When AsFCl2 in Cm is calculated with HSE06+D3(BJ) (remark: doubtful: it relaxed to a cell whose proportions differ from the given one's by over 8%), the electron effective mass m* is 1.05 mₑ. We ran r2SCAN meta-GGA on Pb<sub>3</sub>Nb<sub>2</sub>O<sub>8</sub> in R-3m, #166 and found that its hole conductivity effective mass (directional harmonic mean) is 0.922 mₑ. We ran GLLB-SC on Rb2TeBr2Cl2I2 in C2/m (remark: doubtful) and found that its electron effective mass m* is 0.74 mₑ. We ran r2SCAN+rVV10 on BiCrCl<sub>6</sub> in C2, #5 (spins parallel) and found that its magnetization M is 0.38 μB/atom. When CuInSe<sub>2</sub> in C2/m, #12 is calculated with HSE06 hybrid DFT (remark: doubtful: it includes the strain energy of another functional's geometry), the formation energy is -0.35 eV per atom. When CuInSe2 (I-42d) is measured, the formation enthalpy is -0.52 eV/atom. When ordered Zr<sub>0.5</sub>Hf<sub>0.5</sub>WC<sub>2</sub> in C2/m, #12 is calculated with SevenNet-0 (machine-learned potential), the bulk elastic modulus is 311 GPa. When Ba<sub>2</sub>MnZn<sub>2</sub>As<sub>2</sub>O<sub>2</sub> in I4/mmm, #139 (spins ferromagnetic) is calculated with N12 (remark: doubtful: it includes the strain energy of another functional's geometry), the formation energy is -1.20 eV per atom. When C3H6S in P21/c (at 1.5 GPa) is calculated with HSE06+D3(BJ), the average volume per atom is 8.9 Å^3/atom. We ran rVV10 on C<sub>10</sub>H<sub>5</sub>ClO<sub>3</sub> in P-1, #2 (at 6 GPa) and found that its computed minimum direct band gap is 2.136 eV. We ran PET-OMat-S (machine-learned potential) on Ti<sub>2</sub>IrPtCu<sub>2</sub>Al<sub>2</sub> in P-4m2, #115 and found that its Voigt–Reuss–Hill shear modulus is 40.67 GPa, its Hill Young's modulus E<sub>H</sub> is 112.9 GPa, its single-crystal elastic constant C11 is 261.8 GPa, its single-crystal elastic constant C12 is 79.79 GPa, its single-crystal elastic constant C13 is 159.1 GPa and its single-crystal elastic constant C33 is 183.6 GPa. We ran mBEEF on C15 ZrCo<sub>2</sub> in Fd-3m, #227 and found that its average volume per atom is 13.1 Å^3/atom. In the lab, it shows a volume of 13.89 Å³/atom (diffraction). When Tb<sub>6</sub>FeBi<sub>2</sub> in P-62m, #189 is calculated with PET-OMat-S (machine-learned potential), the average volume per atom is 28.2 Å^3/atom.